Cu2CdGeSe2S2 in P1, triclinic / HSE06 / volume per atom: 21.8 Å^3/atom
Ga4AlSb4As in Imm2 / PET-OMat-S (machine-learned potential) / volume per atom: 28.8 Å^3/atom
MgAs2P2 in P21/c / PBEsol+D3 / volume per atom: 20.9 Å^3/atom
RuNiAl2 in Cmmm, orthorhombic / PBEsol / volume per atom: 12.5 Å^3/atom
Co2Sn3Pb in Fmm2, at 8 GPa / HISS+SOC / volume per atom: 16.9 Å^3/atom
LaPt3B in Pm-3m, cubic / r²SCAN / volume per atom: 17.1 Å^3/atom
BaSn3O4 in P-62c, hexagonal / MACE-MPA-0 (machine-learned potential) / volume per atom: 20.1 Å^3/atom
CrPbS2 in R-3m, rhombohedral / HSE12s / volume per atom: 22.0 Å^3/atom
SrCa2NP in P4/mmm, tetragonal / HSE06 / volume per atom: 22.5 Å^3/atom
V2C (divanadium carbide) in R-3m, rhombohedral / PET-OMAD-S (machine-learned potential) / volume per atom: 10.7 Å^3/atom [measured: V2C (Pbcn): volume 10.99 Å³/atom (diffraction)]
Hf2SnO6 in P-31m, trigonal / HSE06 / volume per atom: 12.1 Å^3/atom
In4P3Bi in Amm2 / r²SCAN / volume per atom: 28.6 Å^3/atom